Computed values

DFT (LDA) run on WTi₂B₂ (100) (No. 127), 6.0-Å-thick slab finished: density of states within about 0.2 eV of the Fermi level = 0.738 states/eV per atom
r²SCAN+rVV10 run on CrWV₃ (No. 12) finished: density of states within about 0.2 eV of the Fermi level = 1.015 states/eV per atom
SG4 run on Mo₃W₄Nb₂ (No. 164) finished: density of states within about 0.2 eV of the Fermi level = 0.482 states/eV per atom
DFT-HSE06 run on Co₂Fe₇ (0001) (No. 164), 14.6-Å-thick slab (remark: doubtful: the cells may be in different spin or electronic states, so their differences needn't come from the stated change) finished: density of states within about 0.2 eV of the Fermi level = 0.315 states/eV per atom, spin polarisation near the Fermi level = -16.40 %, largest spin moment on one atom = 3.163 μB
vdW-DF-cx run on Nb₂HfSi₂, slab model of the (100) surface, slab thickness of about 10 Å, indexed in the ordered cell, Nb atoms nearest the surface replaced with Zr finished: density of states within about 0.2 eV of the Fermi level = 0.703 states/eV per atom
vdW-DF3-opt2 run on Rh₅Mg₄Ge (No. 123) finished: density of states within about 0.2 eV of the Fermi level = 0.460 states/eV per atom
WC run on Sn₂RhZnSr (100) (No. 129), 6.9-Å-thick slab (remark: doubtful) finished: density of states within about 0.2 eV of the Fermi level = 0.581 states/eV per atom
EV93 run on ZnRh₅ (No. 123) finished: density of states within about 0.2 eV of the Fermi level = 1.278 states/eV per atom
DFT (LDA) run on Cu₄MnSc₅ (No. 123) (remark: doubtful: the run may have ended in a false, metastable or unconverged electronic or spin state) finished: density of states within about 0.2 eV of the Fermi level = 1.266 states/eV per atom, largest spin moment on one atom = 0.000 μB
TM run on HfBe₂ (112̄0) (No. 191), 9.4-Å-thick slab finished: density of states within about 0.2 eV of the Fermi level = 0.944 states/eV per atom
DFT-HSE06 run on Au₂Sb (0001) (No. 194), 8.6-Å-thick slab finished: density of states within about 0.2 eV of the Fermi level = 0.300 states/eV per atom
TM run on IrRhZnSn (F-43m), (110) surface, 8.8 Å film finished: density of states within about 0.2 eV of the Fermi level = 0.567 states/eV per atom
DFT-HSE06 run on MoHfN₂ (100) (No. 62), 5.4-Å-thick slab finished: density of states within about 0.2 eV of the Fermi level = 0.237 states/eV per atom
EV93 run on CuAu₄ (No. 139) finished: density of states within about 0.2 eV of the Fermi level = 0.273 states/eV per atom
DFT-PBEsol run on Sc2HfIr3 (P4/mmm) finished: density of states within about 0.2 eV of the Fermi level = 0.372 states/eV per atom, shear modulus (Hill average) = 75.54 GPa, Young's modulus (Hill average) = 199.4 GPa, elastic constant C11 = 285.5 GPa, elastic constant C12 = 115.7 GPa, elastic constant C13 = 149.8 GPa
BEEF-vdW run on PtU (001) (No. 63), 9.9-Å-thick slab finished: density of states within about 0.2 eV of the Fermi level = 2.173 states/eV per atom, spin polarisation near the Fermi level = 46.71 %, largest spin moment on one atom = 2.279 μB
DFT-HSE06 run on Sc₄SbTe₃ (100) (No. 139), 14.5-Å-thick slab finished: density of states within about 0.2 eV of the Fermi level = 0.485 states/eV per atom
DFT-r2SCAN run on In₃CuAg₄ (112̄0) (No. 156), 7.7-Å-thick slab (remark: doubtful) finished: density of states within about 0.2 eV of the Fermi level = 0.355 states/eV per atom
MGGAC run on PtNi (No. 156) finished: density of states within about 0.2 eV of the Fermi level = 0.677 states/eV per atom, spin polarisation near the Fermi level = -47.74 %, largest spin moment on one atom = 1.151 μB; vs lab value: Ni0.5Pt0.5 (alloy, Fm-3m): ordered moment = 0.28 μB (for Ni, magnetic diffuse neutron scattering)
BEEF-vdW run on Y5P4Sb (R-3m), (11-20) surface, 8.0 Å film finished: density of states within about 0.2 eV of the Fermi level = 0.163 states/eV per atom
DFT-PBEsol run on CuHf₃ (110) (No. 123), 11.0-Å-thick slab finished: density of states within about 0.2 eV of the Fermi level = 1.214 states/eV per atom
DFT-r2SCAN run on Zr₂BTe (112̄0) (No. 194), 3.6-Å-thick slab finished: density of states within about 0.2 eV of the Fermi level = 0.373 states/eV per atom
DFT-PBEsol run on GaCr₃C (110) (No. 63), 5.4-Å-thick slab (remark: doubtful) finished: density of states within about 0.2 eV of the Fermi level = 0.790 states/eV per atom, spin polarisation near the Fermi level = 13.67 %
DFT-r2SCAN run on MoTa (110) (No. 139), 4.8-Å-thick slab finished: density of states within about 0.2 eV of the Fermi level = 0.995 states/eV per atom